First-principles data

When NaLiGeTeO6 in R3, no. 146 (+2% biaxial strain in the (0001) plane, other dimensions held) is calculated with PET-MAD-S 1.6 (machine-learned potential), the E(ε) − E(0) is 9.991 meV per atom and the mean in-plane normal stress in the tension-positive convention is 6.551 GPa.

When Sn5Pb3Si2 in Imm2, no. 44 is calculated with SCAN, the density of states within about 0.2 eV of the Fermi energy is 0.123 states/eV per atom.

When VFe5Al2 in R-3m, no. 166 is calculated with DFT-PBEsol (remark: doubtful), the enthalpy of formation is -0.3 eV atom⁻¹.

When NpH2 (neptunium dihydride) in Fm-3m, no. 225 is calculated with DFT (r2SCAN) (remark: not the ground state), the largest local spin magnetic moment μ_spin is 3.532 Bohr magnetons.

We ran DFT (r2SCAN) on InCrO2 in C2/m (-1.5% biaxial strain in the (010) plane) and found that its net magnetic moment μ is 0.0 Bohr magnetons per atom.

We ran DFT (r2SCAN) on Pb3H4Br2 in P-3m1, no. 164 and found that its volume is 22 Å³/atom.

We ran PET-MAD-S 1.6 (machine-learned potential) on MgIr2Al2 in Pmmn, no. 59 (remark: without LO-TO splitting) and found that its highest optical phonon frequency at Γ is 360 cm^-1.

When LiAgHgSnS3Te in Cc, no. 9 is calculated with DFT (r2SCAN), the enthalpy of formation is -0.5 eV atom⁻¹.

When CaHfN2 in Pmmn, no. 59 is calculated with PET-OMat-S (machine-learned potential), the volume is 16 Å³/atom.

When FeRu4In5 in P4/mmm, no. 123 is calculated with PBEsol+SOC, the net magnetic moment μ is 0.2 Bohr magnetons per atom.

We ran PBE0 on tetragonal zircon BiVO4 in I41/amd (+1.2% biaxial strain in the (001) plane) and found that its theoretical lowest direct bandgap is 4.589 eV.

When RuIr6Ni in P4/mmm, no. 123 is calculated with HSE12s, the theoretical band-gap energy is 0.0 eV.

When Ti3Co2Cu in P4/mmm, no. 123 (+2.25% shear strain between [001] and [100]) is calculated with hybrid DFT (HSE06), the density of states within about 0.2 eV of the Fermi energy is 0.839 states/eV per atom, the E(ε) − E(0) is 5.531 meV per atom and the shear stress τ is 1.133 GPa.

When ZrPtSSe3 in Pm, no. 6 is calculated with BEEF-vdW, the volume is 25 Å³/atom.

When C4H12Al2B12Cl12 in P21/c, no. 14 (at 1 GPa) is calculated with DD-r²SCANH, the theoretical lowest direct bandgap is 5.953 eV.

We ran r²SCAN+D3(BJ) on C8H14O4 in P1, no. 1 (-0.5% biaxial strain in the (010) plane) (remark: doubtful) and found that its conduction-band effective mass is 6.71 mₑ.

We ran DFT (r2SCAN) on sinoite (disilicon dinitride oxide) and found that its hole effective mass m_h* harmonically averaged over directions is 2.385 mₑ.

When IrSnSe4 in P2/m, no. 10 (on the lattice of IrSnS4) is calculated with HSE06+D3(BJ), the theoretical band-gap energy is 0.0 eV.

We ran PET-OMat-S (machine-learned potential) on Mg4SnTe5 in Imm2 (remark: without LO-TO splitting) and found that its highest optical phonon frequency at Γ is 263 cm^-1.

We ran DFT-PBEsol on Ba8Cu3Pd3Zn2 in P1, no. 1 and found that its volume is 31 Å³/atom.

When SiI3 (hexaiododisilane) in R-3, no. 148 is calculated with HSE06+D3, the theoretical lowest direct bandgap is 4.033 eV.

When CaTcF6 in P312, no. 149 is calculated with DFT-PBEsol, the volume is 15 Å³/atom.

Experimentally, CdSiO3 (P21/c) has a band gap of 5.1 eV (powder, 10 K, synchrotron UV-VUV luminescence excitation edge). When parawollastonite-type cadmium metasilicate is calculated with HSEsol, the theoretical lowest direct bandgap is 4.342 eV.

We ran PET-OMat-S (machine-learned potential) on ZnIn2SnAs4 in I-42m and found that its volume is 28 Å³/atom.